Crystal & Space group & Case & Theory & Result & measured \\
\hline
ordered Cd$_{0.5}$Hg$_{0.5}$S$_{0.5}$Te$_{0.5}$ & P3m1, #156 & -0.8% biaxial strain in the (0001) plane & DFT-r2SCAN & strain energy E$_{s}$ 1.037 meV per atom; mean in-plane stress (negative in compression) -0.615 GPa & - \\
Re$_{3}$B & Cmcm, #63 & at 3 GPa & DFT-PBEsol & calculated electronic band gap 0.0 eV & Re3B (Cmcm) at ambient pressure: band gap 0 eV (a metal, no gap) \\